Calculated properties

LAK predicts that yttrium chloride (C2/m) has a cell parameter a of 6.965 Å, a lattice parameter b of 11.981 Å, a lattice parameter c of 6.325 Å and a beta of 111.22 degrees. Measurements on YCl3 (C2/m) find a = 6.92, b = 11.94, c = 6.44 Å (diffraction, on the paper's own axes).
LAK gives zinc arsenide (P4$_2$/nmc) a cell parameter a of 8.471 Å and a lattice parameter c of 11.937 Å. In the lab, it shows a = 8.32, c = 11.76 Å (Zn3P2 type).
vdW-DF3-opt2 predicts that orthorhombic barium hydride has a cell parameter a of 6.720 Å, a lattice parameter b of 4.115 Å and a lattice parameter c of 7.796 Å. Measurements on BaH2 (Pnma) find a = 6.81, b = 4.168, c = 7.87 Å (powder X-ray diffraction, on the paper's own axes).
AM05 gives sigma-phase Ta$_2$Al a cell parameter a of 9.841 Å and a lattice parameter c of 5.156 Å. In experiments on it, a = 9.828, c = 5.232 Å (Nb2Al type).
PBE+D3 predicts that Ga$_2$Sn$_2$S$_5$ (Pna2$_1$) has a cell parameter a of 12.356 Å, a lattice parameter b of 6.211 Å and a lattice parameter c of 10.808 Å. As measured, it has a = 12.41, b = 6.22, c = 10.88 Å (diffraction, on the paper's own axes).
r²SCAN0 predicts that tetragonal TlInTe2 (I4/mcm) has a cell parameter a of 8.635 Å and a lattice parameter c of 7.262 Å. In the lab, it shows a = 8.494 Å.
rev-vdW-DF2 predicts that double perovskite Ba2MgWO6 (Fm-3m) has a cell parameter a of 8.118 Å. In experiments on it, a = 8.098 Å.
B3LYP gives perovskite gadolinium manganite a cell parameter a of 5.998 Å, a lattice parameter b of 7.431 Å and a lattice parameter c of 5.386 Å. Experiment gives it a = 5.866, b = 7.431, c = 5.318 Å (diffraction, on the paper's own axes).
MS2 predicts that SrMg$_3$SiN$_4$ (I4$_1$/a) has a cell parameter a of 11.503 Å and a lattice parameter c of 13.516 Å. As measured, it has a = 11.495, c = 13.512 Å (293 K, diffraction).
HSE06 predicts that Sr2Si5N8 (Pmn21) has a cell parameter a of 5.697 Å, a lattice parameter b of 6.828 Å and a lattice parameter c of 9.319 Å.
HSE06 predicts that rubidium hexaiodotellurate (Fm-3m) has a cell parameter a of 11.846 Å.
r²SCAN+D4 gives La4FeSb2Se10 (Pbcm) a cell parameter a of 15.633 Å, a lattice parameter b of 7.949 Å and a lattice parameter c of 13.874 Å. Experimentally, it has a = 15.596, b = 7.869, c = 13.96 Å (293 K, diffraction, on the paper's own axes).
r²SCAN+D4 predicts that CsDyZnTe3 (Cmcm) has a cell parameter a of 4.391 Å, a lattice parameter b of 16.925 Å and a lattice parameter c of 11.641 Å. As measured, it has a = 4.384, b = 16.709, c = 11.619 Å (153 K, diffraction, on the paper's own axes).
HSEsol predicts that L10 PtHg has a cell parameter a of 2.970 Å and a lattice parameter c of 3.854 Å. In the lab, it shows a = 2.971, c = 3.825 Å (diffraction).
HSEsol gives fluorite uranium dioxide a cell parameter a of 5.418 Å. Experimentally, it has a = 5.48 Å (fluorite, X-ray diffraction).
PBEsol gives Ba$_2$V$_2$Te$_2$O$_{11}$ (P2$_1$/m) a cell parameter a of 7.455 Å, a lattice parameter b of 7.644 Å, a lattice parameter c of 9.526 Å and a beta of 93.63 degrees.
vdW-DF3-opt2 predicts that anatase (titanium dioxide) has a cell parameter a of 3.789 Å and a lattice parameter c of 9.554 Å. As measured, TiO2 (I41/amd) has a = 3.782, c = 9.502 Å (anatase).
r2SCAN gives bertrandite (Be$_4$Si$_2$O$_7$(OH)$_2$) a cell parameter a of 8.711 Å, a lattice parameter b of 15.245 Å and a lattice parameter c of 4.571 Å. In experiments on it, a = 8.713, b = 15.268, c = 4.568 Å (diffraction, on the paper's own axes).
RPBE gives SrAuSi$_3$ (I4mm) a cell parameter a of 4.483 Å and a lattice parameter c of 10.065 Å. As measured, it has a = 4.409, c = 9.947 Å.
revPBE predicts that berthierite (FeSb$_2$S$_4$) (Pnma) (remark: it relaxed far from the starting structure) has a cell parameter a of 11.910 Å, a lattice parameter b of 3.828 Å and a lattice parameter c of 15.174 Å. In the lab, FeSb2S4 (Pnma) shows a = 11.401, b = 3.758, c = 14.148 Å (diffraction, on the paper's own axes).
r²SCANh predicts that alpha-dicobalt silicide has a cell parameter a of 4.828 Å, a lattice parameter b of 3.761 Å and a lattice parameter c of 7.012 Å. When Co2Si (Pnma) is measured, a = 4.906, b = 3.729, c = 7.09 Å (powder, Guinier X-ray diffraction, on the paper's own axes).
PBE0 gives B2 HfRh a cell parameter a of 3.258 Å. As measured, it has a = 3.227 Å (CsCl type, X-ray diffraction).
rVV10 gives CsCl-type YAg a cell parameter a of 3.654 Å. In experiments on it, a = 3.619 Å (300 K).
SCAN gives tantalum trichloride (C2/m) a cell parameter a of 6.171 Å, a lattice parameter b of 9.833 Å, a lattice parameter c of 6.479 Å and a beta of 105.80 degrees.
revPBE gives gamma-copper(I) bromide (F-43m) a cell parameter a of 5.807 Å. In the lab, CuBr (F-43m) shows a = 5.69 Å (zinc blende, 300 K, X-ray diffraction).
optB88-vdW gives stannite Cu2CdSnSe4 (I-42m) a cell parameter a of 5.909 Å and a lattice parameter c of 11.592 Å. Measurements on it find a = 5.819 Å (tetragonal).
HSE06 gives natalyite (NaVSi$_2$O$_6$) a cell parameter a of 9.669 Å, a lattice parameter b of 8.724 Å, a lattice parameter c of 5.313 Å and a beta of 106.95 degrees. Experimentally, it has a = 9.634, b = 8.741, c = 5.296 Å (on the paper's own axes).
LAK gives O3-LiVO$_2$ a cell parameter a of 2.939 Å and a lattice parameter c of 14.581 Å. In experiments on LiVO2 (R-3m), a = 2.83, c = 14.87 Å (298 K).
HSE06+D3 gives EuTiO3 (Pm-3m) a cell parameter a of 3.860 Å. In the lab, it shows a = 3.908 Å (295 K, laboratory powder XRD).
r²SCAN0 gives CsSbS$_2$ (P2$_1$/c) a cell parameter a of 7.946 Å, a lattice parameter b of 9.910 Å, a lattice parameter c of 7.012 Å and a beta of 99.70 degrees. In experiments on it, a = 7.715, c = 7.059 Å (structure determination, on the paper's own axes).
revPBE+D3 predicts that Ba$_2$SmInTe$_5$ (Cmc2$_1$) has a cell parameter a of 4.536 Å, a lattice parameter b of 19.972 Å and a lattice parameter c of 13.992 Å. In the lab, it shows a = 4.535, b = 20.151, c = 14.086 Å (153 K, diffraction, on the paper's own axes).
r2SCAN predicts that Zn$_2$In$_2$S$_5$ (R3m) has a cell parameter a of 3.884 Å and a lattice parameter c of 45.769 Å. In experiments on it, a = 3.85, c = 46.27 Å (IIIa, 300 K).